formula  symmetry  case  functional  remark  ionisation energy [eV]  observed
(100) t-hafnium dioxide surface  -  7.1-Å-thick slab  revPBE  -  5.7  -
3R-molybdenum(IV) sulfide  -  2D sheet, layer count 5  HSE06@PBE  doubtful  5.1  MoS2 (2H monolayer, P63/mmc): ionisation energy 6.02 eV (monolayer, UPS)
(010) monoclinic ordered Hf₀.₅Zr₀.₅O₂ surface  P2₁/m  7.1-Å-thick slab  HSE06@PBE  -  7.0  -
(100) GdFeO3-type barium zirconium sulfide surface  -  7.1-Å-thick slab  r2SCAN meta-GGA  -  6.2  -
indium(III) nitride  -  (11-20)-oriented film, ~7 Å thick, outermost In replaced by Ga  RPBE  -  5.5  -
LaYO3  P21/m  (010) surface, 5.6 Å film  r2SCAN meta-GGA  -  4.0  -
(001) theta-aluminium oxide surface  C2/m  10.9-Å-thick slab  DFT-LDA  -  6.9  -
MoW3S8  R3m  sheet, 1 layer  r2SCAN meta-GGA  -  6.0  -
(110) zinc blende gallium(III) phosphide surface  -  9.7-Å-thick slab  PBE0@PBE  -  6.1  ionisation energy 6.01 eV ((110) face)
β-NaS  P63/mmc  (11-20) surface, 8.9 Å film  DFT (PBE)  -  3.8  -
(110) tetragonal Sc₃InAlN₅ surface  I4mm  6.7-Å-thick slab  MS2  -  3.9  -
alpha-gallium germanium telluride  -  2D sheet, layer count 2  DFT-LDA  -  4.8  -
KMgBi  -  (100)-oriented film, about 7 Å thick, orientation given in the ordered crystal's axes, with indium in place of the outermost potassium  HSE06 hybrid DFT  -  4.7  -
Ba₃GaN₃  -  (0001)-oriented film, about 8 Å thick, orientation given in the ordered crystal's axes, with aluminum in place of the outermost gallium  PW91  -  2.9  -
(11-20) trigonal In₂GaSb₃ surface  P3m1  6.8-Å-thick slab  AM05  -  4.5  -
quartz (silicon dioxide)  P3₂21  (0001) surface, 9.1-Å-thick slab  HSE06@PBE  -  9.7  SiO2 (amorphous): ionisation energy 9.4 eV
(010) monoclinic InGaAl₂Sb₄ surface  Cm  11.0-Å-thick slab  revPBE+D3  -  4.4  -
(100) tetragonal ordered Cd₀.₂Zn₀.₈Se surface  I-4m2  8.0-Å-thick slab  DFT-LDA  -  5.8  -
InSb₃Se₄Te₂  -  2D sheet  DFT (PBE)  doubtful  5.3  -
sanmartinite (zinc tungstate)  -  (001) surface, 5.0-Å-thick slab  PW91  -  7.7  -
(10-11) lonsdaleite-type tin surface  -  H-capped slab of thickness 8.8 Å  r2SCAN meta-GGA  -  4.8  -
α-PbO  P4/nmm  sheet, 4 layers  HSE06@PBE  -  4.8  -
(010) orthorhombic Cd₃SSe₂ surface  Imm2  19.1-Å-thick slab  HSE06@PBE  -  6.3  -
rock-salt BaTe  Fm-3m  (110) surface, 12.5 Å film  HSE06 hybrid DFT  -  4.3  BaTe (cubic, Fm-3m): ionisation energy 4.8 eV (298 K, photoelectric threshold)